Q: What does LDA give for TiSnS4 (P-3m1) (+1.6% biaxial strain in the (0001) plane)?
A: The lowest Γ-point phonon frequency excluding acoustic modes (imaginary reported as negative) is 27.87 cm⁻¹.

Task: estimate the LAK result for tetragonal LaOCl (+1.5% biaxial strain in the (100) plane).
Answer: E_strained − E_unstrained 3.238 meV per atom and average in-plane stress (tensile positive) 1.805 GPa

Task: estimate the PBEsol result for LaNi2Si3 (P6/mmm) (+1.6% biaxial strain in the (0001) plane).
Answer: out-of-plane strain ε⊥ for the (0001) orientation -1.079 %

Q: What does r2SCAN give for Mn2P3O10 (P21/m)?
A: The computed Eg sampled on the k-grid (possibly larger than the full-zone gap, set to 0 when less than 0.1 eV) is 0.20 eV.

Q: What does PBE+D3(BJ) give for W2SSe3 (P3m1) (-1% uniaxial strain along [1-100])?
A: The computed band gap is 0.81 eV.

Q: What does WC give for HfVMn (Imma) (+2% uniaxial strain along [001])?
A: The DOS within ~0.2 eV of EF is 0.655 states/eV per atom, the E_strained − E_unstrained is 2.843 meV per atom and the uniaxial tensile stress (negative in compression) is 3.157 GPa.

Task: estimate the PBE+D3(BJ) result for WS2 (P63/mmc) (+4.5% uniaxial strain along [1-100], other dimensions held).
Answer: computed band gap 0.84 eV
Experiment gives unstrained WS2 (P63/mmc) a band gap of 1.35 eV (indirect, bulk).

Q: What does PET-OMat-S (machine-learned potential) give for SnPbSi2Ge4 (I-4) (+2% biaxial strain in the (001) plane, other dimensions held)?
A: The E_strained − E_unstrained is 7.763 meV per atom and the average in-plane stress (tensile positive) is 2.256 GPa.

Q: What does r2SCAN give for SiC (P63/mmc)?
A: The D_calc is 4.008 g/cm3, the mean nearest-neighbour (NN) spacing is 2.025 Å, the lattice constant a is 2.857 Å, the length of lattice vector c is 4.700 Å and the minimum nearest-neighbour distance for Si is 2.025 Å.
Measurements on SiC (phase not stated, 6-layer polytype) find a density of 3.22 g/cm³ (ceramic, hot-pressed armor grade SiC-N, mixed 6H, 15R, 3C polytypes).

Task: estimate the PBE result for MgZn2O3 (P3m1) (P3m1 order with 33% unlike pairs).
Answer: formation energy from the elements -1.82 eV atom⁻¹

Q: What does LDA give for wurtzite CdSe (P63mc) (+0.75% shear strain between [11-20] and [1-100])?
A: The lowest Γ-point phonon frequency excluding acoustic modes (imaginary reported as negative) is 33.20 cm⁻¹.

Task: estimate the PBE result for GeCO4 (F-43m) (remark: doubtful).
Answer: polycrystalline longitudinal sound velocity 8.053 km/s, polycrystalline shear wave velocity 2.378 km/s and ΘD (elastic) 323.9 K

Q: What does PW91 give for Hf2Zr2S3Se5 (P3m1) (+2% biaxial strain in the (0001) plane)?
A: The reciprocal of the direction-averaged inverse hole effective mass is 0.271 m₀.

Task: estimate the PBEsol result for RbFeF4 (P4/mmm).
Answer: magnetization M 0.00 μB/atom

Q: What does PBEsol give for a freestanding sheet of WTe2?
A: The ionization energy is 4.76 eV.

Q: What does PET-OMat-S (machine-learned potential) give for IrCuAl2 (P4/mmm)?
A: The single-crystal elastic constant C44 is 99.67 GPa.

Q: What does LDA give for YAl4BN6 (P3m1) (at 3 GPa)?
A: The computed min. direct gap is 2.624 eV.

Q: What does PBE+D3 give for Ge3SiO8 (R-3) (-0.8% uniaxial strain along [1-100])?
A: The computed band gap is 1.48 eV.

Q: What does PBEsol give for Sn2CSi (R3m)?
A: The formation energy from the elements is 0.55 eV atom⁻¹.

Q: What does PET-OMAD-S+D3(BJ) (machine-learned potential) give for Ga8SeS7 (P3m1) (at 1 GPa)?
A: The volume per atom is 20.1 Å3/atom.

Q: What does WC give for wurtzite AlN (P63mc) (-2% biaxial strain in the (0001) plane)?
A: The computed min. direct gap is 4.279 eV.
Experiment gives unstrained AlN (wurtzite, P63mc) a band gap of 6.2 eV (300 K, direct).

Task: estimate the LDA result for cubic CsGeBr3 (Pm-3m).
Answer: reciprocal of the direction-averaged inverse hole effective mass 0.056 m₀

Task: estimate the LDA result for HInO2 (Pnnm).
Answer: volume per atom 9.6 Å3/atom
When HInO2 (Pmn21) is measured, the volume is 9.80 Å³/atom (diffraction).

Task: estimate the PBEsol result for Pt5PdGe2Si (Amm2) (+1.5% uniaxial strain along [010]).
Answer: DOS within ~0.2 eV of EF 0.217 states/eV per atom, E_strained − E_unstrained 1.283 meV per atom and uniaxial tensile stress (negative in compression) 1.806 GPa